| compound | space group | system | functional | remark | highest zone-center phonon frequency [cm⁻¹] | observed |
|---|---|---|---|---|---|---|
| Sr2Ir2AlSi | P4mm | -1.5% biaxial strain in the (001) plane | GGA-PBEsol | without LO-TO splitting | 373 | - |
| Al₃B₂As₅ | No. 44 | ε_biax = +3% in the (100) plane | r²SCAN | without LO-TO splitting | 566 | - |
| CaAg₂Ge₂ | No. 139 | uniaxial strain ∥ [110]: +1% | PET-MAD-S 1.6 (machine-learned potential) | without LO-TO splitting | 264 | - |
| Na2LiRhH6 | P-3m1 | +1.6% biaxial strain in the (0001) plane | AM05 | without LO-TO splitting | 1895 | - |
| LaAgSb | No. 194 | - | GGA-PBEsol | without LO-TO splitting | 178 | - |
| Mg₃Ca | No. 225 | - | PET-OMAD-S (machine-learned potential) | without LO-TO splitting | 229 | - |
| Ta₂Si₃C₅ | No. 156 | uniaxial strain ∥ [0001]: -0.75% | r²SCAN | without LO-TO splitting | 830 | - |
| Ta₂NbSnS₈ | No. 25 | - | r2SCAN+D3(BJ) | without LO-TO splitting | 395 | - |
| ordered In₀.₁₂₅Ga₀.₈₇₅Se₀.₇₅S₀.₂₅ | No. 156 | uniaxial strain ∥ [112̄0]: +2% | rVV10 | without LO-TO splitting | 298 | - |
| TlSe-type InGaTe2 | I4/mcm | at 1 GPa | LDA | without LO-TO splitting | 226 | - |
| ordered Ga₀.₅Al₀.₅BN₂ | No. 6 | - | GGA-PBEsol | without LO-TO splitting | 1011 | - |
| GaGe3C3N | Pm | on the lattice of GaSi3C3N | GGA-PBEsol | without LO-TO splitting | 885 | - |
| Ti₃Pd₅ | No. 123 | - | r²SCAN | without LO-TO splitting | 262 | - |
| KLaSSe | No. 160 | - | PET-OMat-S (machine-learned potential) | without LO-TO splitting | 211 | - |
| S | No. 12 | - | r2SCAN+D3(BJ) | without LO-TO splitting | 747 | S (orthorhombic (rhombic), Fddd): highest zone-centre phonon = 473 cm⁻¹ (polycrystal, 300 K, Raman-active Ag internal mode, Raman scattering) |
| In₂SnBr₂I₂ | No. 12 | - | GGA-PBEsol | without LO-TO splitting | 119 | - |
| Ba3P2O8 | R-3m | - | GGA-PBEsol | without LO-TO splitting | 1021 | highest zone-centre phonon = 1043 cm⁻¹ (powder, Raman) |
| Al₂B | No. 164 | at the lattice parameters of Al₂C | LDA | without LO-TO splitting | 658 | - |
| B2 NiMn | No. 221 | - | GGA-PBEsol | without LO-TO splitting | 256 | - |
| LaScO₃ | No. 161 | - | GGA-PBEsol | without LO-TO splitting | 679 | - |
| Al₅N₂P₃ | No. 160 | - | GGA-PBEsol | without LO-TO splitting | 697 | - |
| LaRh₂Si₂N | No. 139 | ε_biax = +4.5% in the (100) plane | GGA-PBEsol | without LO-TO splitting | 812 | - |
| WO3 | P-421m | -1.5% biaxial strain in the (001) plane | B3LYP | without LO-TO splitting | 1081 | - |
| Hf₂PdCu₃ | No. 99 | - | PET-OMAD-S (machine-learned potential) | without LO-TO splitting | 192 | - |